Computed values

## CdS2Zn (space group P-4m2, #115), point defect Li_Zn
the study of a defect (r²SCAN, against HSE06's band edges) results
dopant formation energy at mid-gap: 0.13 eV

## discandium carbide (Sc2C) (space group P-3m1, #164), treated as non-magnetic
r²SCAN+rVV10 results
ρ: 3.15 g/cm^3
crystal binding energy relative to isolated atoms: 5.92 eV/atom
Fermi-level density of states: 0.798 per eV per atom

## Ba19In9N9 (space group C2/m, #12)
DFT (r2SCAN) results
formation enthalpy: -0.6 eV/atom

## Cu2Sn2Sr (space group C2/m, #12)
r²SCAN+rVV10 results
K0: 65 GPa

## CaGeO3 (space group I41/a)
G0W0 with the Bethe-Salpeter equation (from r²SCAN) results
lowest zero-momentum exciton energy EX (G0W0/BSE): 5.27 eV
computed exciton binding energy included in the optical gap: 0.39 eV

## Ba2NdO6Ta (space group Fm-3m, #225)
DFT (r2SCAN) results
formation enthalpy: -3.4 eV/atom

## Au3Mg5 (space group I4/mcm, #140)
DFT (r2SCAN) results
volume per atom: 19 Å3/atom

## Hf5MoN6 (space group C2/m), dilute Rh solute
DFT (r2SCAN) results
solution energy of Rh: 0.19 eV
heat of solution of rhodium at its solubility limit: 0.64 eV
change in crystal volume on incorporating a single rhodium impurity: 4.4 Å³

## Au2Bi2Tl (space group P4/nmm, #129)
r²SCAN+rVV10 results
formation enthalpy: 0.1 eV/atom

## NaTe (space group Pbcn)
r²SCAN+rVV10 results
volume per atom: 30 Å3/atom

## CaGd2O4 (space group Pnma, #62)
hybrid DFT (HSE06) results
computed E_gap: 5.0 eV

## HfN2Zr3 (space group R-3m, #166)
r²SCAN+rVV10, with faces that a learned potential relaxed and DFT didn't results
formation energy of a 5 nm nanoparticle from MLIP-relaxed slabs (no DFT relaxation): -1.061 eV/atom

## Ga5P3Te3 (space group Pmm2)
hybrid DFT (HSE06) results
computed lowest direct bandgap: 0.50 eV

## AsLu16O64V15 (space group I-4m2, #119)
hybrid DFT (HSE06) results
computed E_gap: 4.5 eV

## zinc telluride (ZnTe)
DFT (r2SCAN) results
computed lowest direct bandgap: 1.78 eV
measured: band gap = 2.26 eV (cubic, 300 K)

## CHf5N4 (space group R-3m, #166), single cadmium impurity atom
DFT (r2SCAN) results
solution energy of Cd: 2.12 eV
heat of solution of cadmium at its solubility limit: 2.12 eV
change in crystal volume on incorporating a single cadmium impurity: 3.3 Å³

## S2Sc3Si (space group Immm, #71)
r²SCAN+rVV10 results
K0: 96 GPa

## NaV3O8 (space group P21/m)
DFT (r2SCAN) results
ρ: 3.38 g/cm^3
signed distance to the hull of all other phases (positive above): -12 meV per atom
crystal binding energy relative to isolated atoms: 5.65 eV/atom

## Ca2MoO6Ta (space group P21/m, #11)
r²SCAN+U results
K0: 172 GPa

## CTa2Te2 (space group P3m1, #156)
vdW-DF-cx results
ρ: 10.83 g/cm^3
signed distance to the hull of all other phases (positive above): 20 meV per atom
Fermi-level density of states: 0.12 per eV per atom

## Ge3Mo5 (space group I4/mcm, #140), (110) facet
DFT (r2SCAN) results
surface energy: 1.7 J/m2

## HfRhSi (space group Pnma), dilute Ni solute
DFT (r2SCAN) results
solution energy of Ni: -0.87 eV
heat of solution of nickel at its solubility limit: 0.15 eV
change in crystal volume on incorporating a single nickel impurity: -3.3 Å³

## Ba2BiO6Ta (space group C2/m, #12)
hybrid DFT (HSE06) results
computed E_gap: 3.5 eV
measured: Ba2BiO6Ta (R-3): band gap = 3.2 eV (film, 40 nm, optical absorption)

## Sr3AlAs3 (space group Cmce)
r²SCAN+rVV10 results
G: 27 GPa
modulus of elasticity: 68 GPa

## GeSc2Se4 (space group Fd-3m, #227), vanadium-on-Sc substitution
r²SCAN+rVV10, against HSE06's band edges results
acceptor transition level relative to the valence band maximum: 0.25 eV
ionisation energy of the defect's deepest level with respect to the closer band edge: 0.25 eV
defect emission peak energy: 0.90 eV
classical energy barrier to non-radiative capture at the defect: 2.05 eV

## Bi2La3Te (space group Immm, #71)
r²SCAN+rVV10 results
volume per atom: 36 Å3/atom

## Ca5Ir3O12 (space group P-62m, #189), (10-10) facet
DFT (r2SCAN) results
work function φ: 5.2 eV

## clinopyroxene CaGe2MnO6
r²SCAN+U results
ρ: 4.49 g/cm^3
signed distance to the hull of all other phases (positive above): -12 meV per atom

## C2Hf4Si (space group Cmcm, #63), (023) facet
r²SCAN+rVV10 results
work function φ: 3.7 eV

## FGaO (space group P41212, #92)
hybrid DFT (HSE06) results
computed E_gap: 5.1 eV

## CoNiV6 (space group Pm-3, #200), (100) facet, treated as non-magnetic
DFT (r2SCAN) results
surface energy: 3.1 J/m2

## Zr5S2 (space group C2/c), (510) surface
r²SCAN+rVV10 results
work function φ: 3.7 eV